{"compound": "InSbO3", "space_group": "R3m", "system": "(11-20) surface, 8.9 Å film", "method": "HSE06", "calculated E_gap [eV]": 4.1}
{"compound": "Br₂Cl₄PtTl₂", "space_group": "I4/mmm", "method": "HSE06", "average electron effective mass [m0]": 0.60}
{"compound": "1T-PtS2", "space_group": "P-3m1", "system": "Pb substituting for Pt, 1 in 9", "method": "RS-DDH", "calculated maximum bandgap in the neighbourhood of the Fermi energy [eV]": 1.161, "calculated electronic gap between occupied and empty levels [eV]": 1.161, "measured": "undoped PtS2 (P-3m1): band gap 0.7 eV (powder, quoted from Hulliger)"}
{"compound": "zirconium rhodium platinum silicide Zr₂RhPt₃Si₄", "space_group": "P-4m2", "method": "vdW-DF", "mean density of states in a window of roughly ±0.4 eV centred on EF [states/eV per atom]": 0.284}
{"compound": "MnAl₂ intermetallic", "space_group": "Fddd", "system": "(010) facet, film thickness 3.9 Å", "method": "PBEsol", "mean nearest-neighbor separation [Å]": 2.475, "separation of the film's two opposite outermost atomic planes [Å]": 3.363, "smallest interatomic separation [Å]": 2.475}
{"compound": "Sc₃Cu₂Al₇ intermetallic", "space_group": "C2/m", "system": "tin at the aluminum position (6-fold site), on 1 of 21 sublattice sites", "method": "OFR2", "remark": "doubtful: it includes the strain energy of another functional's geometry", "substitutional energy [eV]": 0.7}
{"compound": "MgCdHf₂Pt₃ intermetallic", "space_group": "Pm", "method": "HSE06", "formation energy [eV/atom]": -0.9}
{"compound": "VCo₈ intermetallic", "space_group": "I4/mmm", "system": "(110) facet, film thickness 10.4 Å", "method": "MACE-MPA-0 (machine-learned potential)", "E_surf [J m-2]": 2.7}
{"compound": "potassium silver fluoride KAgF₂", "space_group": "Pmma", "method": "HSE06", "remark": "doubtful: the cell and its end members may not have kept one structure", "ΔE_mix vs. P63/mmc AgF and P63/mmc KF [meV per atom]": 24.05}
{"compound": "LiMgPdSn intermetallic", "space_group": "F-43m", "system": "(110) facet, film thickness 6.8 Å", "method": "r²SCAN", "E_surf [J m-2]": 0.9}
{"compound": "Ba₂Au intermetallic", "space_group": "I4/mmm", "system": "strontium at the barium position, on 1 of 18 sublattice sites", "method": "MACE-MPA-0 (machine-learned potential)", "substitutional energy [eV]": 0.0}
{"compound": "Rh₃Pt₇ intermetallic", "space_group": "C2/m", "system": "(100) facet, film thickness 20.6 Å", "method": "r²SCAN+SOC", "remark": "doubtful: it includes the strain energy of another functional's geometry", "E_surf [J m-2]": 2.3}